{"formula": "Ni2SrBaSi2", "sg": "P4mm", "xc": "r2SCAN", "DOS within ~0.2 eV of EF [states/eV per atom]": 0.598, "Voigt–Reuss–Hill shear modulus [GPa]": 17.51, "aggregate Young's modulus Y (VRH) [GPa]": 43.35, "C11 [GPa]": 95.47, "C12 [GPa]": -1.87, "C13 [GPa]": 12.97}
{"formula": "WRuCN", "sg": "I41md", "case": "on the lattice of TiWCN", "xc": "r2SCAN", "DOS within ~0.2 eV of EF [states/eV per atom]": 0.861}
{"formula": "Cu2BaP2", "sg": "P4/nmm", "xc": "r2SCAN", "DOS within ~0.2 eV of EF [states/eV per atom]": 0.388}
{"formula": "SnZnAl", "sg": "P63mc", "xc": "r2SCAN", "DOS within ~0.2 eV of EF [states/eV per atom]": 0.317, "orientationally averaged unscreened plasma frequency [eV]": 6.601, "in-plane Drude plasma frequency [eV]": 6.694, "ωp ∥ c [eV]": 6.410, "orientationally averaged ρλ figure of merit [10⁻¹⁶ Ω m²]": 12.46, "product of resistivity and electron mean free path in the ab plane [10⁻¹⁶ Ω m²]": 12.05}
{"formula": "Ca4ZnAl", "sg": "P4/mmm", "xc": "LDA", "DOS within ~0.2 eV of EF [states/eV per atom]": 0.759}
{"formula": "Sc2AsSe", "sg": "P63/mmc", "xc": "HSE06", "DOS within ~0.2 eV of EF [states/eV per atom]": 0.418}
{"formula": "GaZn2PdBa", "sg": "Imm2", "case": "at 2 GPa", "xc": "r2SCAN", "DOS within ~0.2 eV of EF [states/eV per atom]": 0.453}
{"formula": "CoCu2Ba2O2S2", "sg": "I4/mmm", "case": "at 9 GPa", "xc": "LDA", "DOS within ~0.2 eV of EF [states/eV per atom]": 0.376, "spin polarisation in the vicinity of the Fermi level [%]": -51.04, "highest spin magnetic moment among all atomic sites [Bohr magnetons]": 1.429, "experimental value": "CoCu2Ba2O2S2 (I4/mmm) at ambient pressure: ordered moment 4.45 μB (for Co, powder neutron diffraction)"}
{"formula": "In4TiN5", "sg": "I-4m2", "xc": "PBEsol", "DOS within ~0.2 eV of EF [states/eV per atom]": 0.259, "Voigt–Reuss–Hill shear modulus [GPa]": 50.29, "aggregate Young's modulus Y (VRH) [GPa]": 135.1, "C11 [GPa]": 230.7, "C12 [GPa]": 81.26, "C13 [GPa]": 119.7}
{"formula": "MoSi2-type Ti2Zn", "sg": "I4/mmm", "xc": "HISS", "DOS within ~0.2 eV of EF [states/eV per atom]": 0.451, "avg. Fermi velocity vF [10⁵ m/s]": 4.715}
{"formula": "Mo2Nb2CN3", "sg": "Pmm2", "xc": "LDA", "DOS within ~0.2 eV of EF [states/eV per atom]": 0.274}
{"formula": "PdSn2", "sg": "Fm-3m", "case": "+3% uniaxial strain along [001], other dimensions held", "xc": "HSE06", "DOS within ~0.2 eV of EF [states/eV per atom]": 0.341, "avg. Fermi velocity vF [10⁵ m/s]": 11.30, "elastic strain energy [meV/atom]": 5.926, "uniaxial stress (tension positive) [GPa]": 3.053}